When ScNbO4 (P2/c) is measured, the optical gap is 4.8 eV (from a fit with excitons, not a Tauc plot, at room temperature, by diffuse reflectance, on a powder).
Task: estimate the r2SCAN result for wolframite-type scandium orthoniobate.
Answer: calculated band-gap energy 4.00 eV

Task: estimate the derived from HSE06, and from the study of self-trapping (r2SCAN, with the carrier's self-interaction removed), with any spin-orbit correction result for H₂Rb₂SSe (No. 6).
Answer: calculated bandgap with any SOC correction, minus the depth of the hole polaron level 1.48 eV

Task: estimate the r2SCAN result for Se₂Tl(2 1 3) (No. 140).
Answer: work function 5.00 eV

Task: estimate the the study of a defect (r2SCAN+rVV10, against HSE06's band edges) result for interstitial H in Hf2N2S (P-3m1).
Answer: defect formation energy (DFE) with E_F at the center of the band gap, under defect-favoring growth conditions 1.43 eV

Task: estimate the r2SCAN result for N₅Tb₄Zr₂(1 3 1) (No. 12).
Answer: work function 2.25 eV

Task: estimate the r2SCAN result for Cs₂Mg₂O₁₂S₃ (No. 198).
Answer: rigidity modulus 39 GPa and modulus of elasticity 96 GPa

Q: What does r2SCAN give for rubidium dititanate(1 1 0) (No. 12)?
A: The surface energy per unit area is 0.50 J m⁻².

Q: What does r2SCAN+rVV10 give for AlHg₂NaO₄ (No. 114)?
A: The mean atomic volume is 14.1 Å3/atom.

Task: estimate the r2SCANh result for Mg2Ni2Ta2O9 (P-3c1).
Answer: site magnetic moment (max.) 1.71 Bohr magnetons, volume magnetization μ_0M 0.00 T and energy of the lowest non-ferromagnetic order relative to the ferromagnetic state -3 meV per magnetic atom

Q: What does r2SCAN give for SrSc6Hf7N14 (R-3)?
A: The rigidity modulus is 172 GPa and the modulus of elasticity is 412 GPa.

Q: What does r2SCAN give for Hf2AuC (P4/nmm)?
A: The calculated band-gap energy is 0.00 eV.

Task: estimate the r2SCAN+rVV10 result for Si2SeS3 (Cccm).
Answer: net magnetic moment μ 0.00 μB per atom

Task: estimate the the study of adsorption in HSE06+D4 (starting from r2SCAN's structures) result for the (10-10) surface of wurtzite GeSi (P63mc) (slab: large).
Answer: E_ads of CO (HSE06+D4) -0.68 eV

Q: What does r2SCAN give for Fe₂Ir₄MgSc (No. 123)?
A: The incompressibility is 209 GPa.

Q: What does r2SCAN give for C₄NZr₅(101̄10) (No. 166)?
A: The r²SCAN ΔE_ads(H) is -0.54 eV, the DFT-r2SCAN OH adsorption energy is -1.02 eV and the difference in adsorption energy (H minus OH) at the r2SCAN level is 0.48 eV.

Q: What does r2SCAN give for the Heᵢ defect in Al₈IrNi₈Si₂ (No. 160)?
A: The E_b of one added He atom is -1.51 eV, the relaxation volume of one He interstitial is 4.3 Å3 and the net cell magnetic moment change ΔM for one added He atom is 0.00 Bohr magnetons.

Q: What does r2SCAN give for BPt₄Y(0001) (No. 191)?
A: The surface energy per unit area is 1.58 J m⁻².

Q: What does r2SCAN+rVV10 give for the (102) surface of Sr3PtBi2 (Pnma)?
A: The surface energy per unit area is 0.77 J m⁻².

Q: What does r2SCAN give for LuSc3Sb4 (Pm-3m)?
A: The mean atomic volume is 26.2 Å3/atom.

Q: What does DD-RSH-CAM with spin-orbit coupling give for Cs2Cd3S4 (Ccce)?
A: The calculated band-gap energy is 3.89 eV.

Q: What does r2SCAN give for Ga₂O₁₆Zn₁₃(0 0 1) (No. 139)?
A: The surface energy per unit area is 0.84 J m⁻².

Task: estimate the r2SCAN result for SRO214 (No. 55).
Answer: average surface energy of the equilibrium crystal shape 0.82 J m⁻², percentage of total facet area from the dominant form in the equilibrium morphology 50 %, flatness of the Wulff construction 1.03, Wulff shape elongation 1.85, ECS sphericity 0.86 and formation energy of a 5 nm nanoparticle -2.173 eV/atom

Task: estimate the a search for hops corrected in HSE06 (with a learned potential, which alone relaxed some or all structures) result for Mg₃₂S₆Se₂₅Te (No. 160).
Answer: Mg vacancy migration barrier along the lowest-energy path (HSE06) 0.88 eV

Task: estimate the r2SCAN result for LuRhO3 (R-3).
Answer: incompressibility 192 GPa

Task: estimate the r2SCAN result for Cu at infinite dilution in Co₂MnV (No. 225).
Answer: dissolution energy of copper 0.58 eV, copper solution energy E_sol at saturation 0.58 eV, Cu solute misfit volume ΔV -2.5 Å3 and solution enthalpy difference (at saturation minus from the element) 0.00 eV

Task: estimate the r2SCAN result for AlF₄In (No. 140).
Answer: net magnetic moment μ 0.00 μB per atom

Task: estimate the r2SCAN result for Ca₁₀H₄O₂₆Ti₉ (No. 6).
Answer: net magnetic moment μ 0.00 μB per atom

Task: estimate the r2SCAN+rVV10 result for Bi₂Cs₂InZn (No. 156).
Answer: mean atomic volume 40.6 Å3/atom

Task: estimate the r2SCAN result for Co₅MnN₂ (No. 65).
Answer: calculated band-gap energy 0.00 eV

Task: estimate the r2SCAN+U result for iron(III) titanate (No. 36).
Answer: rigidity modulus 74 GPa and modulus of elasticity 195 GPa

Task: estimate the r2SCAN result for the (011) surface of Sc4SiTe3 (P2/c).
Answer: surface energy per unit area 0.70 J m⁻²

Task: estimate the r2SCAN result for ErLuNi(0 0 1) (No. 62) (non-spin-polarized).
Answer: surface energy per unit area 1.16 J m⁻²